Simulation summary

1. MgCu₂SbS₄ (I4̄2m, tetragonal): r²SCAN lattice constant a 5.577 Å, lattice constant c 10.96 Å
2. Pd₅Ag (P4/mmm, tetragonal): r²SCAN lattice constant a 2.768 Å, lattice constant c 11.97 Å, density 11.59 g/cm³, mean distance to the nearest neighbour 2.765 Å, mean distance from Ag to its 12 nearest neighbours 2.822 Å
3. Sr2CN2F2 (P-3m1): HSE06 lattice constant a 4.044 Å, lattice constant c 8.361 Å, density 3.552 g/cm³, mean distance to the nearest neighbour 1.954 Å, shortest distance between two atoms 1.226 Å
4. Tl₂Te₃ (C2/c, monoclinic): r²SCAN lattice constant a 13.45 Å, lattice constant b 6.629 Å, lattice constant c 8.122 Å, density 7.565 g/cm³, mean distance to the nearest neighbour 3.112 Å, β of the conventional cell 106.3 ° [expt.: a = 13.275, b = 6.562, c = 7.918 Å (crystal structure determination, on the paper's own axes); Tl2Te3 (monoclinic, Cc): density = 7.988 g/cm³ (X-ray density, X-ray diffraction)]
5. ordered MoVS₂.₅Se₁.₅ (P1, triclinic), In incorporated on the Mo sublattice (next to 3 S and 3 Se), 1 in 4: r2SCAN+D3(BJ) lattice constant a 3.255 Å, lattice constant b 5.706 Å, lattice constant c 12.87 Å, mean distance from the doped site to its 6 nearest neighbours 2.622 Å, change in volume per atom 4.461 %
6. Ru5Co7 (P3m1), Mn substituting for Co (site 1 of 7), 4.76% Mn: r²SCAN lattice constant a 2.625 Å, lattice constant c 24.48 Å, mean distance from the doped site to its 12 nearest neighbours 2.606 Å, change in volume per atom 0.707 %
7. TiV₂MoO₆ (R3, rhombohedral), Sc incorporated on the Ti sublattice, 1 in 4: r²SCAN (remark: doubtful) lattice constant a 5.059 Å, lattice constant c 14.31 Å, mean distance from the doped site to its 6 nearest neighbours 2.095 Å, change in volume per atom 0.901 %
8. Si2CGe (Pm): r²SCAN lattice constant a 5.724 Å, lattice constant b 3.442 Å, lattice constant c 12.24 Å
9. ordered PtS₀.₂₅Se₁.₇₅ (P3m1, trigonal), Sb incorporated on the Pt sublattice (site 4 of 4), 1 in 12: r2SCAN+D3(BJ) lattice constant a 3.708 Å, lattice constant c 21.32 Å, mean distance from the doped site to its 6 nearest neighbours 2.707 Å, change in volume per atom 1.997 %
10. Na₃Bi (P3̄c1, trigonal), Si incorporated on the Bi sublattice, 1 in 6: r²SCAN lattice constant a 9.334 Å, lattice constant c 9.610 Å, mean distance from the doped site to its 11 nearest neighbours 3.299 Å, change in volume per atom -1.915 %
11. Cd₂HgS₃ (Cm, monoclinic): r²SCAN lattice constant a 15.38 Å, lattice constant b 4.176 Å, lattice constant c 9.919 Å
12. orthorhombic SrSnO₃ (Pnma, orthorhombic), Bi incorporated on the Sn sublattice, 1 in 8: r²SCAN lattice constant a 5.783 Å, lattice constant b 8.148 Å, lattice constant c 5.759 Å, mean distance from the doped site to its 6 nearest neighbours 2.180 Å, change in volume per atom 2.357 %
13. Al₅NAs₃Sb (Cm, monoclinic), Te incorporated on the As sublattice (site 1 of 3), 1 in 18: r²SCAN lattice constant a 20.49 Å, lattice constant b 3.920 Å, lattice constant c 5.423 Å, mean distance from the doped site to its 4 nearest neighbours 2.665 Å, change in volume per atom 1.073 %
14. orthorhombic Cd₂SnO₄: HSE06 lattice constant a 5.568 Å, lattice constant b 9.969 Å, lattice constant c 3.194 Å, density 7.634 g/cm³, mean distance to the nearest neighbour 2.123 Å, mean distance from Cd to its 6 nearest neighbours 2.345 Å [expt.: a = 5.546, b = 9.888, c = 3.193 Å (diffraction, on the paper's own axes)]
15. 2H-TaSe₂ (P6₃/mmc, hexagonal), Sr incorporated on the Ta sublattice, 1 in 8: r2SCAN+D3(BJ) lattice constant a 3.544 Å, lattice constant c 12.88 Å, mean distance from the doped site to its 6 nearest neighbours 2.837 Å, change in volume per atom 4.961 %
16. Ca₂Pt₂Ge (Fdd2, orthorhombic): r²SCAN lattice constant a 9.796 Å, lattice constant b 15.70 Å, lattice constant c 5.557 Å
17. CuSnSb (F-43m), Ni substituting for Cu, 1 in 8: r²SCAN lattice constant a 6.484 Å, mean distance from the doped site to its 8 nearest neighbours 2.754 Å, change in volume per atom -1.416 %
18. AuCu (Pmma), Pd substituting for Au, 1 in 16: r²SCAN lattice constant a 4.501 Å, lattice constant b 2.802 Å, lattice constant c 4.582 Å, mean distance from the doped site to its 12 nearest neighbours 2.727 Å, change in volume per atom -0.600 %
19. RbB2NbO6 (Pmn21), Ta substituting for Nb, 1 in 4: r²SCAN lattice constant a 7.490 Å, lattice constant b 3.949 Å, lattice constant c 9.487 Å, mean distance from the doped site to its 6 nearest neighbours 1.985 Å, change in volume per atom -0.172 %
20. Ga₂AlB₅N₈ (R3m, rhombohedral), As incorporated on the N sublattice (site 7 of 8), 12.5% As: r²SCAN lattice constant a 2.908 Å, lattice constant c 57.39 Å, mean distance from the doped site to its 4 nearest neighbours 1.949 Å, change in volume per atom 12.63 %
21. Nb4Mo (I4/m): r²SCAN lattice constant a 7.346 Å, lattice constant c 3.240 Å, density 8.883 g/cm³, mean distance to the nearest neighbour 2.786 Å, shortest distance between two atoms 2.786 Å
22. Hf6Si2P (P-62m): r²SCAN lattice constant a 7.206 Å, lattice constant c 3.692 Å, density 11.59 g/cm³, mean distance to the nearest neighbour 2.718 Å, shortest distance between two atoms 2.602 Å
23. monoclinic GaTe (C2/m, monoclinic), Hg incorporated on the Ga sublattice (site 1 of 3), 8.33% Hg: r2SCAN+D3(BJ) lattice constant a 17.37 Å, lattice constant b 4.121 Å, lattice constant c 10.61 Å, mean distance from the doped site to its 4 nearest neighbours 2.778 Å, change in volume per atom 0.064 %
24. ordered Cd₀.₅Zn₀.₅Se₀.₈₇₅Te₀.₁₂₅ (P3m1, trigonal), Ag incorporated on the Cd sublattice (site 3 of 4), 1 in 12: r²SCAN lattice constant a 4.158 Å, lattice constant c 28.00 Å, mean distance from the doped site to its 4 nearest neighbours 2.690 Å, change in volume per atom -0.842 %
25. BaMnGa2Ge (P2/m), As substituting for Ge, 1 in 6: r²SCAN lattice constant a 4.645 Å, lattice constant b 4.735 Å, lattice constant c 4.735 Å, mean distance from the doped site to its 2 nearest neighbours 2.341 Å, change in volume per atom 0.081 %
26. ordered Ga₀.₂₅Al₀.₇₅Sb (I4̄2m, tetragonal), In incorporated on the Al sublattice (site 1 of 3), 1 in 12: r²SCAN lattice constant a 6.194 Å, lattice constant c 24.72 Å, mean distance from the doped site to its 4 nearest neighbours 2.795 Å, change in volume per atom 1.099 %
27. NaCNS (Pnma, orthorhombic), Cl incorporated on the S sublattice, 1 in 8: HSE06 lattice constant a 13.50 Å, lattice constant b 4.084 Å, lattice constant c 5.706 Å, mean distance from the doped site to its nearest neighbour 2.150 Å, change in volume per atom 0.302 %
28. MgNiIn₅ (P4/mmm, tetragonal), Ca incorporated on the Mg sublattice, 1 in 4: r²SCAN lattice constant a 4.530 Å, lattice constant c 7.573 Å, mean distance from the doped site to its 12 nearest neighbours 3.259 Å, change in volume per atom 0.786 %
29. ordered GaP₀.₇₅As₀.₂₅ (I4̄2m, tetragonal), Zn incorporated on the Ga sublattice, 6.25% Zn: r²SCAN lattice constant a 5.485 Å, lattice constant c 11.06 Å, mean distance from the doped site to its 4 nearest neighbours 2.374 Å, change in volume per atom -0.221 %
30. YSi₃ (I4/mmm, tetragonal), Ta incorporated on the Y sublattice (site 1 of 2), 1 in 8: GGA-PBEsol lattice constant a 7.160 Å, lattice constant c 10.46 Å, mean distance from the doped site to its 12 nearest neighbours 2.828 Å, change in volume per atom -2.133 %
31. BaRh₆Si₄ (P6̄m2, hexagonal), Sn incorporated on the Si sublattice (9-fold site), 25% Sn: r²SCAN lattice constant a 7.297 Å, lattice constant c 3.842 Å, mean distance from the doped site to its 9 nearest neighbours 2.625 Å, change in volume per atom 6.657 %
32. double perovskite Sr₂AlTaO₆ (Fm3̄m, cubic), Rb incorporated on the Sr sublattice, 1 in 8: r²SCAN lattice constant a 7.804 Å, mean distance from the doped site to its 12 nearest neighbours 2.826 Å, change in volume per atom 0.647 %